crystal & space group & system & method & volume [Å³ per atom] & measured \\
\hline
In2Pd & I4/mcm & - & GGA-PBEsol & 20.0 & - \\
BeCd3Te4 & I-42m & - & r2SCAN meta-GGA & 31.6 & - \\
ScAgCuIn & F-43m & -1% biaxial strain in the (001) plane & r²SCAN+SOC & 17.6 & - \\
ordered Rb0.5Na0.5CaAs0.5Sb0.5 & P4mm & - & PET-OMAD-S (machine-learned potential) & 34.5 & - \\
SnNI & P4/nmm & - & LDA+U & 21.5 & - \\
thortveitite (Sc2Si2O7) & - & (100) biaxial strain, ε = +3% & r²SCAN+D3(BJ)-ATM & 11.8 & unstrained Sc2Si2O7 (C2/m): volume = 11.47 Å³/atom (diffraction) \\
PtK2S2 & Cmc2_1 & at 3 GPa & r2SCAN meta-GGA & 23.2 & PtK2S2 (Immm) at ambient pressure: volume = 23.82 Å³/atom (diffraction) \\
delafossite ScCuO2 & R-3m & -1.2% uniaxial strain along [0001] & rigid-ion Morse (force field) & 12.7 & unstrained ScCuO2 (R-3m): volume = 12.75 Å³/atom (diffraction) \\
In2O3 & Pnma & - & GGA-PBEsol & 11.9 & In2O3 (R-3c): volume = 12.61 Å³/atom (diffraction) \\
C & Fd-3m & -0.5% uniaxial strain along [110] & AM05 & 5.6 & unstrained C (Fd-3m): volume = 5.67 Å³/atom (diffraction) \\
orthorhombic AgCNS & Pnnm & -1% biaxial strain in the (001) plane & GGA-PBEsol & 19.6 & unstrained AgCNS (Pnnm): volume = 20.16 Å³/atom (diffraction) \\
Zn2Sc & P6/mmm & - & r²SCAN+D3(BJ)-ATM & 16.9 & - \\
Sn6AuNi5 & R-3 & (0001) biaxial strain, ε = -2.25% & GGA-PBEsol & 17.2 & - \\
SbTaO4 & I4_1/a & - & HSE06 hybrid DFT & 12.7 & SbTaO4 (Pnna): volume = 13.37 Å³/atom (diffraction) \\
CaGeS2 & Pm & - & r2SCAN meta-GGA & 22.6 & - \\
Ca4Zn3HgAs4 & P1 & - & MACE-MPA-0 (machine-learned potential) & 24.1 & - \\